Calculated properties

- ordered Hf0.75Zr0.25C in No. 65: rev-vdW-DF2 electronic density of states near the Fermi level (within about 0.2 eV) 0.136 states/eV per atom
- ZrTa4C5 in R-3m, +2.4% uniaxial strain along [0001]: r2SCAN calculated VBM–CBM gap 0.00 eV
- BiIn3O6 in No. 146: PBE average volume per atom 14.0 A^3/atom
- InB7N4P4 in No. 25: GFN1-xTB (tight binding) lowest zone-centre optic mode frequency (negative when imaginary) -230.6 cm-1
- anatase TiO2 in I41/amd, at 2 GPa: PBEsol average volume per atom 11.2 A^3/atom; vs measured: TiO2 (I41/amd) at ambient pressure: volume = 11.36 Å³/atom (diffraction)
- ordered CsCuCl1.5Br1.5 in No. 8, +1.6% uniaxial strain parallel to [010]: PBEsol maximum local spin moment 0.466 μ_B
- Cs2RbAgF6 in No. 225: WC formation energy per atom -2.11 eV/atom
- Pd2AuHg in No. 225: PBE electronic density of states near the Fermi level (within about 0.2 eV) 0.289 states/eV per atom, average electron speed at the Fermi level 8.180 10⁵ m/s
- FeB-type YPt, +2.4% strain along the [001] axis, no transverse cell relaxation: r2SCAN mean nearest-neighbour (NN) spacing 2.922 Å, shortest Pt nearest-neighbour distance 2.909 Å, first-shell Pt bond distance (max.) 3.092 Å
- ReSSe in P-3m1: PBE+D3(BJ) formation energy per atom -0.26 eV/atom
- CrTiCN in R3m, on the lattice of VTiCN: revPBE net magnetic moment μ 0.54 μB per atom
- ordered CdS0.5Se0.5 in No. 156, P3m1 ordered phase, 50% dissimilar pairs: Stillinger-Weber (force field) average volume per atom 26.2 A^3/atom
- Si2GeO6 in No. 5: PBEsol calculated Eg^dir 4.687 eV
- GeTe2O6 in No. 14: PBE formation energy per atom -1.24 eV/atom
- Na2CaSe2 in No. 72: PBEsol (remark: doubtful) mh* (harmonic average over directions) 0.816 m_e
- HfO2 in No. 12, +0.8% equibiaxial strain in (100): r2SCAN first-shell O bond distance (max.) 2.230 Å, perpendicular strain ε⊥ along the (100) normal -0.817 %
- LuTaO4 in No. 115, under 12 GPa pressure: PBEsol a-axis lattice constant 3.479 Å, density ρ 11.30 g/cm3, shortest O nearest-neighbour distance 2.010 Å, relative change in volume ΔV/V0 -5.167 %; vs measured: LuTaO4 (phase not stated) at ambient pressure: density = 9.75 g/cm³
- Zn3Ge2 in No. 127, under 16 GPa pressure: rSCAN electronic density of states near the Fermi level (within about 0.2 eV) 0.301 states/eV per atom
- ordered H2Mg0.5Cd0.5O2, 2D sheet, strained +4% along both in-plane axes: r2SCAN (remark: doubtful) mh* (harmonic average over directions) 1.472 m_e
- ErNi4Ag in No. 216, -1% equibiaxial strain in (001): PBEsol (remark: doubtful) electronic density of states near the Fermi level (within about 0.2 eV) 2.014 states/eV per atom, near-EF spin polarization -54.86 %, strain energy -39.78 meV per atom
- Ti in Im-3m, at 2 GPa: PET-MAD-S 1.6 (machine-learned potential) average volume per atom 17.0 A^3/atom; vs measured: Ti (Im-3m) at ambient pressure: volume = 17.68 Å³/atom (298 K, diffraction)
- GeSe, 2D sheet: PBE ionization energy 4.53 eV
- Ag5CuSn2 in No. 6, +1.6% equibiaxial strain in (001): r2SCAN a-axis lattice constant 5.149 Å, b-axis lattice constant 4.802 Å, c-axis lattice parameter 5.911 Å, density ρ 9.548 g/cm3, mean nearest-neighbour (NN) spacing 2.887 Å, shortest Ag nearest-neighbour distance 2.851 Å
- Cu in Fm-3m: GFN1-xTB (tight binding) average volume per atom 14.0 A^3/atom; vs measured: volume = 11.50 Å³/atom (diffraction)
- matlockite (PbFCl): GLLB-SC electron effective mass 0.49 m_e
- LiCdPO4 in I-4, +1.6% biaxial strain in the (110) plane, other dimensions held: PBE+D3(BJ) calculated VBM–CBM gap 3.05 eV
- ordered VS1.5Se0.5, 2D sheet: r2SCAN maximum local spin moment 1.084 μ_B
- Ta2Se8I in No. 97, (001)-plane biaxial strain: +1.6%, cell clamped out of plane: PBE mean nearest-neighbour (NN) spacing 2.547 Å, shortest I nearest-neighbour distance 3.389 Å, first-shell I bond distance (max.) 3.389 Å
- Ga5Bi in No. 166: PBE mean nearest-neighbour (NN) spacing 2.787 Å, a-axis lattice constant 4.199 Å, c-axis lattice parameter 27.28 Å, mean radius of the first coordination shell around the gallium site 2.930 Å
- Mn2SnSi in P-6m2: PBE maximum local spin moment 1.961 μ_B
- GeSi6C7 in I-4m2: PBE a-axis lattice constant 3.119 Å, c-axis lattice parameter 30.86 Å, density ρ 3.598 g/cm3, mean nearest-neighbour (NN) spacing 1.904 Å, shortest Ge nearest-neighbour distance 1.966 Å, first-shell Ge bond distance (max.) 1.966 Å
- ordered Si0.625Ge0.375 in No. 215: PBEsol (remark: without LO-TO splitting) highest phonon wavenumber at q = 0 (without LO–TO splitting) 466 cm-1